Simulation summary

CuHg2BS4 [#82] by SevenNet-l3i5 (machine-learned potential) -> V/N 19.9 Å3/atom
NbIr [Cmmm] by hybrid DFT (HSE06) -> computed Eg 0.00 eV [measured: NbIr (phase not stated): band gap 0 eV (a metal, no gap)]
BaCuSn3 [#107] by DFT-PBEsol (remark: without LO-TO splitting) -> maximum zone-center phonon frequency (no LO-TO splitting) 178 cm^-1
ordered In0.25Ga0.25Al0.5N [#12], at 2.5 GPa by AM05 -> computed direct band gap 2.226 eV
MgSc2In [#225] by hybrid DFT (HSE06) -> computed Eg 0.00 eV
AgIn2AsTe2 [#119] by r2SCAN+SOC -> enthalpy of formation -0.37 eV/atom
ordered Zr0.5Ti1.5Ge [#107] by DFT (r2SCAN) -> density of electronic states g(E) within roughly 0.2 eV on either side of the Fermi level 0.955 states/eV per atom, isotropically averaged Drude plasma energy 3.710 eV, ħω_p,ab 3.874 eV, ħω_p,c 3.358 eV, ⟨ρλ⟩ (orientational average) 11.36 10⁻¹⁶ Ω m², in-plane ρλ product 10.42 10⁻¹⁶ Ω m²
Ba2ScBiO6 [#148], ε_biax = -2% in the (0001) plane by DFT-PBEsol -> lattice parameter a 5.786 Å, mass per unit volume 7.325 g cm⁻³, mean nearest-neighbour (NN) spacing 2.225 Å
RuAl2 [#70], uniaxial [010] strain of -0.75% by DFT (r2SCAN) (remark: without LO-TO splitting) -> maximum zone-center phonon frequency (no LO-TO splitting) 476 cm^-1
HfSc3Ni2 [#42] by SevenNet-0 (machine-learned potential) (remark: without LO-TO splitting) -> maximum zone-center phonon frequency (no LO-TO splitting) 179 cm^-1
BaYZn4 [#71] by HISS (remark: doubtful: it relaxed to a cell whose proportions differ from the given one's by over 8%) -> computed Eg 0.00 eV
Bi2AsS2 [#12] by TM -> enthalpy of formation -0.32 eV/atom
BaMg4Ga2Pb [#123] by PET-OMAD-S (machine-learned potential) -> Hill-averaged shear modulus GH 25.24 GPa, Hill Young's modulus EH 62.00 GPa, stiffness matrix element C11 67.39 GPa, stiffness matrix element C12 20.44 GPa, stiffness matrix element C13 25.54 GPa, stiffness matrix element C33 64.37 GPa
Mg5HgO6 [#10] by PET-OMat-S (machine-learned potential) -> V/N 10.6 Å3/atom
ordered Cs0.25K0.25Rb0.5MgAs [#107] by DFT-PBEsol (remark: doubtful) -> static dielectric constant 12.1
TiSi2C3 [#156], at 20 GPa by r2SCAN0 -> computed direct band gap 2.908 eV
TiAuZnAl [Pmmm] by DFT-PBEsol -> V/N 15.3 Å3/atom
Mo2Co2PtNi [#123] by DFT-PBEsol -> min. optical phonon freq. at Γ (imag. as negative) 86.65 cm^-1
GeSb2S2Te2 [#160] by r2SCAN0 -> computed Eg 0.44 eV
V4As2CN [#164] by DFT-PBEsol -> stiffness matrix element C33 348.8 GPa, stiffness matrix element C44 154.8 GPa, νH 0.278, aggregate compressional wave velocity VP 7.390 km s⁻¹, transverse elastic wave velocity in the polycrystal 4.098 km s⁻¹, Debye temperature (elastic) 603.0 K
Rb2NbSeI2Br3 [#42] by DFT-PBEsol -> V/N 34.3 Å3/atom
Ba2CN2Br2 [#12] by PET-MAD-S 1.6+D3(BJ) (machine-learned potential) -> min. optical phonon freq. at Γ (imag. as negative) 59.90 cm^-1
Cu2GaBS4 [#82], uniaxial [100] strain of +4.5% by DFT-PBEsol -> strain energy per atom 8.776 meV per atom, longitudinal stress in uniaxial tension (+) or compression (−) 4.023 GPa
HfZrTi2Ni4Ge4 [Pm], +3.38% shear strain between [010] and [001] by hybrid DFT (HSE06) -> mean nearest-neighbour (NN) spacing 2.418 Å, shortest center-to-vertex distance in the Zr coordination polyhedron 2.481 Å, distance from Zr to its farthest first-shell neighbor 2.534 Å
L10 MnPd [P4/mmm], +1% biaxial strain in the (001) plane by DFT (LDA) -> density of electronic states g(E) within roughly 0.4 eV on either side of the Fermi level 0.505 states/eV per atom, largest on-site spin moment 3.620 Bohr magnetons [measured: unstrained MnPd (CuAuI type, P4/mmm): ordered moment 4.4 μB (for Mn, 298 K, neutron diffraction)]
Na2LiRhCl6 [#146], uniaxial [0001] strain of +1.6% by DFT-PBEsol -> computed direct band gap 1.970 eV
Sb4Se3 [#166], uniaxial [1-100] strain of +2% by rev-vdW-DF2 -> strain energy per atom 1.950 meV per atom, longitudinal stress in uniaxial tension (+) or compression (−) 1.073 GPa
PtS [P42/m], -3% uniaxial strain along [110] by GFN1-xTB (tight binding) (remark: without LO-TO splitting) -> maximum zone-center phonon frequency (no LO-TO splitting) 373 cm^-1
ordered Sc0.25Ga0.25Al0.5N [#111] by DFT-PBEsol -> enthalpy of formation -1.26 eV/atom
SrBi2O4 [C2/m], -1% uniaxial strain along [001] by r2SCAN+D3(BJ) -> lattice parameter a 19.30 Å, length of lattice vector b 4.333 Å, cell parameter along the c axis 5.976 Å, mass per unit volume 7.584 g cm⁻³, mean nearest-neighbour (NN) spacing 2.126 Å, shortest center-to-vertex distance in the Bi coordination polyhedron 2.010 Å [measured: SrBi2O4 (C2/m): a = 19.301, b = 4.356, c = 6.105 Å (X-ray powder diffraction, on the paper's own axes); unstrained SrBi2O4 (C2/m): density 7.392 g/cm³ (from XRD lattice parameters)]
MoRu3Cu2 [P4/mmm], on the lattice of MoPt3Cu2 by hybrid DFT (HSE06) -> density of electronic states g(E) within roughly 0.2 eV on either side of the Fermi level 1.093 states/eV per atom
Sc2InGaN4 [Amm2], -3.6% uniaxial strain along [100] by DFT (r2SCAN) -> distance from N to its farthest first-shell neighbor 2.163 Å, mean transverse normal strain 1.064 %